Calculated properties

Sc4ZrN4 (I4/m); LAK; density of states within about 0.2 eV of the Fermi level: 0.321 states/eV per atom
monoclinic Cu2 In2 S2 Se3 Zn1 (#8); PET-OMAD-S (machine-learned potential); shear modulus (Hill average): 23.52 GPa; Young's modulus (Hill average): 62.93 GPa; Poisson's ratio (Hill average): 0.338; longitudinal speed of sound in a polycrystal: 4.226 km/s; transverse speed of sound in a polycrystal: 2.091 km/s; elastic Debye temperature: 248.2 K
tetragonal Ca1 Ge1 Pt2 Si1 (#107); r2SCAN; density of states within about 0.2 eV of the Fermi level: 0.470 states/eV per atom; Drude plasma energy (mean over directions): 5.428 eV; Drude plasma energy (in the basal plane): 5.620 eV; Drude plasma energy (along c): 5.022 eV; resistivity times mean free path, ρλ (mean over directions): 11.52 10⁻¹⁶ Ω m²; resistivity times mean free path, ρλ (in the basal plane): 10.28 10⁻¹⁶ Ω m²
V2CuC (R-3m); PBEsol; phonon-limited resistivity at 300 K: 30.5 μΩ cm
trigonal Cd3 S3 Te1 Zn1 (#156), (0001)-plane biaxial strain: +3%, cell clamped out of plane; PBE0; calculated smallest direct gap: 1.306 eV
hexagonal Ca3 N1 P1 (#194); PBEsol; volume: 20.6 Å³ per atom; vs lab value: Ca3 N1 P1 (Pm-3m): volume = 21.16 Å³/atom (diffraction)
monoclinic Al1 B2 Ga1 N4 (#6); r2SCAN; formation energy: -1.01 eV per atom
cubic P1 Pd2 (#225); PBEsol; volume: 15.0 Å³ per atom